First-principles data

[r2SCAN+rVV10] NbReS4 [P-6m2]: N(E) within ~0.2 eV of E_F = 0.719 states/eV per atom
[DFT-LDA] iron(II) oxide (FeO) [Fm-3m], +4.5% uniaxial strain along [111]: N(E) within ~0.2 eV of E_F = 0.873 states/eV per atom, ⟨v_F⟩ = 2.683 10⁵ m/s, spin polarization ratio near the Fermi energy = -59.88 %, max. atomic spin moment m_s = 3.480 μ_B; vs measured: FeO (Fm-3m): ordered moment 4.03 μB (for Fe, for the composition Fe₀.₉₉O, at 8 K, by neutron diffraction, on a powder)
[DFT-LDA] Heusler Co2MnGa [Fm-3m]: N(E) within ~0.2 eV of E_F = 0.525 states/eV per atom, ⟨v_F⟩ = 1.849 10⁵ m/s, spin polarization ratio near the Fermi energy = 83.16 %, max. atomic spin moment m_s = 2.485 μ_B; vs measured: ordered moment 3 μB (L21, for Mn)
[GGA-PBE] NiAs-type palladium monotelluride: N(E) within ~0.2 eV of E_F = 0.488 states/eV per atom, ⟨v_F⟩ = 6.021 10⁵ m/s
[GGA-PBEsol] Zr4CN3 [R-3m], +1.5% biaxial strain in the (10-10) plane: N(E) within ~0.2 eV of E_F = 0.300 states/eV per atom, strain energy = 8.312 meV atom⁻¹, average in-plane stress (tensile positive) = 7.400 GPa
[GGA-PBEsol] In-Sn compound InSn [P63/mmc], -1% biaxial strain in the (11-20) plane (remark: doubtful): N(E) within ~0.2 eV of E_F = 0.556 states/eV per atom, ⟨v_F⟩ = 10.64 10⁵ m/s, strain energy = 0.769 meV atom⁻¹
[revTPSS] Pd-Fe compound Pd3Fe [R-3m]: N(E) within ~0.2 eV of E_F = 0.896 states/eV per atom, ⟨v_F⟩ = 3.876 10⁵ m/s, spin polarization ratio near the Fermi energy = -33.90 %, max. atomic spin moment m_s = 3.038 μ_B; vs measured: Pd3Fe (Cu3Au type, Pm-3m): ordered moment 2.72 μB (for Fe, ordered state)
[AM05] lanthanum rhodium germanide (LaRhGe3) [I4mm]: N(E) within ~0.2 eV of E_F = 0.338 states/eV per atom
[PW91] NiAs-type nickel(II) telluride [P63/mmc] (remark: doubtful): N(E) within ~0.2 eV of E_F = 0.533 states/eV per atom, ⟨v_F⟩ = 5.195 10⁵ m/s
[TPSS] Hf3TiN4 [Pm-3m]: N(E) within ~0.2 eV of E_F = 0.371 states/eV per atom
[GGA-PBE] fcc Fe [Fm-3m] (remark: not the ground state): N(E) within ~0.2 eV of E_F = 1.469 states/eV per atom, ⟨v_F⟩ = 3.752 10⁵ m/s, spin polarization ratio near the Fermi energy = 16.60 %, polycrystalline shear modulus in the Voigt-Reuss-Hill approximation = 139.7 GPa, polycrystalline Young's modulus (Hill) = 343.7 GPa, C11 = 336.3 GPa; vs measured: Young's modulus 120 GPa (austenite (fcc), 1185 K, dynamic technique), C11 154 GPa (fcc, 1428 K); Fe (α, Im-3m): shear modulus 82 GPa (293 K)
[rSCAN] PbSiGe2 [P-4m2], +3% shear strain between [100] and [001]: N(E) within ~0.2 eV of E_F = 0.059 states/eV per atom
[GGA-PBE] MnFeAs2O6 [Cm], -0.5% biaxial strain in the (001) plane: N(E) within ~0.2 eV of E_F = 0.321 states/eV per atom, spin polarization ratio near the Fermi energy = -52.96 %, max. atomic spin moment m_s = 3.841 μ_B, strain energy = 0.123 meV atom⁻¹, average in-plane stress (tensile positive) = -0.390 GPa
[GGA-PBEsol] LaNi2Si3 [P6/mmm]: N(E) within ~0.2 eV of E_F = 0.471 states/eV per atom
[GGA-PBEsol] Li3TaAs2Cl2 [Fmm2], at 3 GPa (remark: doubtful): N(E) within ~0.2 eV of E_F = 0.312 states/eV per atom
[DFT-LDA] Co-Au-Cu-Sn compound CoAuCu2Sn4 [P3m1], at 1.5 GPa: N(E) within ~0.2 eV of E_F = 0.386 states/eV per atom
[r²SCAN] Na2CrFeF6 [C2/m], -2% biaxial strain in the (001) plane: N(E) within ~0.2 eV of E_F = 0.303 states/eV per atom, spin polarization ratio near the Fermi energy = 1.71 %, max. atomic spin moment m_s = 3.377 μ_B
[GGA-PBE] rock-salt TaC [Fm-3m]: N(E) within ~0.2 eV of E_F = 0.320 states/eV per atom, ⟨v_F⟩ = 9.473 10⁵ m/s, Drude plasma energy ħω_p averaged over directions = 8.155 eV, orientation-averaged ρλ product = 7.072 10⁻¹⁶ Ω m²; vs measured: plasma energy 7.9 eV (fit to optical phase data)
[GGA-PBE] molybdenum rhenium sulfide (MoReS6) [P4/m]: N(E) within ~0.2 eV of E_F = 0.360 states/eV per atom
[GGA-PBEsol] ScTiO3 [R-3c], on the lattice of ScYO3: N(E) within ~0.2 eV of E_F = 0.711 states/eV per atom, spin polarization ratio near the Fermi energy = 99.96 %, max. atomic spin moment m_s = 0.731 μ_B
[GGA-PBEsol] gold indium silicide (Au4InSi) [C2]: N(E) within ~0.2 eV of E_F = 0.308 states/eV per atom
[GGA-PBEsol] Y2Ni2O3S3 [P-4m2]: N(E) within ~0.2 eV of E_F = 0.330 states/eV per atom
[PBEsol+SOC] ScP2S4I [P4/mmm], at 6 GPa: N(E) within ~0.2 eV of E_F = 0.268 states/eV per atom
[GGA-PBEsol] cobalt nickel silicide (CoNi3Si4) [Pm], +3% biaxial strain in the (010) plane, other dimensions held: N(E) within ~0.2 eV of E_F = 0.288 states/eV per atom, strain energy = 24.30 meV atom⁻¹, average in-plane stress (tensile positive) = 10.55 GPa